Na₃CaYSe₄ (P4̄3m, #215) by PET-OMat-S (machine-learned potential) (remark: without LO-TO splitting) → highest zone-center phonon 254 cm-1
Co₃Au₃Sn₂ (R3m, #160) by DFT (LDA) → magnetic moment 0.43 μB/atom
silicon carbide (P6̄m2, #187), uniaxial strain ε = -1% along [11̄00] by rev-vdW-DF2 → lowest optical phonon at the zone centre (negative if imaginary) 62.62 cm⁻¹
silver by GFN1-xTB (tight binding) → volume 18.9 Å³/atom [experimental value: volume = 16.87 Å³/atom (diffraction)]
WMoSe4 (Pmma), +3% biaxial strain in the (100) plane by PBE+D3(BJ) → lattice constant a 12.61 Å, lattice constant b 3.378 Å, lattice constant c 5.853 Å, density 7.934 g/cm³, mean distance to the nearest neighbour 2.550 Å, shortest distance from W to its first shell of neighbours 2.547 Å
WMoTe₄ (P6̄m2, #187) by rev-vdW-DF2 → shear modulus (Hill average) 32.14 GPa, Young's modulus (Hill average) 76.18 GPa, elastic constant C11 129.8 GPa, elastic constant C12 28.42 GPa, elastic constant C13 11.90 GPa
orthorhombic La-123 by DFT-PBEsol → volume 13.6 Å³/atom
Li₂SbVO₆ (R3̄, #148) by DFT-PBE → hole mass (harmonic mean over directions) 1.892 m_e
ScMn₂Sb₂ (P3̄m1, #164), biaxial ε∥ = +1.2%, (0001) plane by AM05 → magnetic moment 0.00 μB/atom
Nb₂W₂Mo (I4/mmm, #139) by SCAN → density of states within about 0.2 eV of the Fermi level 0.508 states/eV per atom
CsNbF6 (R-3), -1.5% uniaxial strain along [0001], other dimensions held by MACE-MPA-0 (machine-learned potential) (remark: doubtful) → energy relative to the unstrained cell 0.474 meV/atom, uniaxial stress, positive in tension -0.481 GPa
tetragonal germanium disulfide (I4̄2d, #122), under biaxial strain of -1.5% in the (110) plane, other dimensions fixed by PBE+D3(BJ) → computed band gap 2.13 eV [experimental value: unstrained GeS2 (amorphous): optical gap = 3.07 eV]
GeSi₂C₃ (P3m1, #156) by rVV10 → density of states within about 0.2 eV of the Fermi level 0.157 states/eV per atom
TaTiO₄ (Cmmm, #65), biaxial ε∥ = +0.75%, (100) plane by DFT-PBE → density of states within about 0.2 eV of the Fermi level 0.531 states/eV per atom, spin polarisation near the Fermi level 61.49 %, largest spin moment on one atom 0.530 μB, energy relative to the unstrained cell 1.696 meV/atom, mean in-plane stress, positive in tension 3.414 GPa
kalsilite KAlSiO₄ (P31c, #159), biaxial ε∥ = -3%, (0001) plane by AM05 → volume 13.9 Å³/atom [experimental value: unstrained KAlSiO4 (P31c): volume = 14.32 Å³/atom (diffraction)]
rutile tin dioxide (P4₂/mnm, #136) by PET-OMat-S+D3(BJ) (machine-learned potential) → elastic constant C11 56.72 GPa, elastic constant C12 313.1 GPa, elastic constant C13 133.5 GPa, elastic constant C33 379.4 GPa, elastic constant C44 88.29 GPa [experimental value: C11 = 261.7 GPa (single crystal), C12 = 177 GPa (single crystal, ultrasonic pulse superposition), C13 = 156 GPa (single crystal, ultrasonic pulse superposition), C33 = 449.6 GPa (single crystal), C44 = 103.1 GPa (single crystal, 300 K)]